Sb3AsSe3 [R-3m], same cell size and shape as Sb3AsTe3
functional: HSE06+D3(BJ)
theoretical bandgap: 0.00 eV

Ca3MnBi2O9 [P-3m1]
functional: HSEsol
theoretical bandgap: 0.00 eV

PdAuCu3In [P3m1]
functional: HSE
theoretical bandgap: 0.00 eV

In3Ga5C6 [Pm]
functional: mTASK
theoretical bandgap: 0.00 eV

AgInTeS [I212121], +2% [100] uniaxial strain
functional: HSE06@PBE
theoretical bandgap: 1.08 eV

RbCrTeO6 [P312], at 15 gigapascals
functional: M06-2X
theoretical bandgap: 5.34 eV

Hg2Be3Se3Te2 [Cm], -2% [010] uniaxial strain
functional: HSE
theoretical bandgap: 1.13 eV

MoN [P63/mmc], -0.5% biaxial strain in the (11-20) plane
functional: r2SCAN+SOC
theoretical bandgap: 0.00 eV
measured: unstrained MoN (P63mc): band gap = 0 eV (a metal, no gap)

Au2InSn [Pm], Pm order with 100% unlike pairs
functional: r²SCAN
theoretical bandgap: 0.00 eV

In2Si2O7 [P21/c], same cell size and shape as Y2Si2O7
functional: mBJ
theoretical bandgap: 4.24 eV

NiGeO2 [P1]
functional: SOGGA11-X
remark: doubtful
theoretical bandgap: 3.86 eV

ErZnSn [P63/mmc]
functional: HSE
theoretical bandgap: 0.00 eV

Na4UO5 [I4/m], +0.75% uniaxial strain along [001]
functional: r2SCAN0
theoretical bandgap: 5.06 eV

Ta2TiSi3C6 [P3m1], +3% equibiaxial strain in (11-20), other strain components zero
functional: HSE
theoretical bandgap: 0.00 eV

BaGe2O3 [C2/c], at 2 gigapascals
functional: GW (G0W0@HSE06)
theoretical bandgap: 2.94 eV

Zr4NiPd3Bi4 [Fmm2]
functional: SOGGA11
theoretical bandgap: 0.00 eV

BaGe2 [P-3m1], same cell size and shape as BaSi2
functional: HSE
theoretical bandgap: 0.00 eV
measured: unstrained BaGe2 (orthorhombic, Pnma): band gap = 1.0 eV

Ga3Al3N4P2 [P3m1]
functional: r²SCAN
theoretical bandgap: 0.00 eV

MgZn3S3Te [P3m1], under +4.5% shear between [0001] and [1-100]
functional: MS-B86bl
theoretical bandgap: 0.69 eV

stannite-type Ag2ZnSnS4, at 6 gigapascals
functional: HSE
theoretical bandgap: 1.56 eV

Sc2ZrPd [P4/mmm]
functional: HSE12s
theoretical bandgap: 0.00 eV

Zr4C2NO [Imma]
functional: HSE
theoretical bandgap: 0.00 eV

Ca2InBi5 [I4/mmm]
functional: HSE
theoretical bandgap: 0.00 eV

Ta3Zr2CN4 [P3m1], same cell size and shape as Ta3Nb2CN4
functional: SG4
theoretical bandgap: 0.00 eV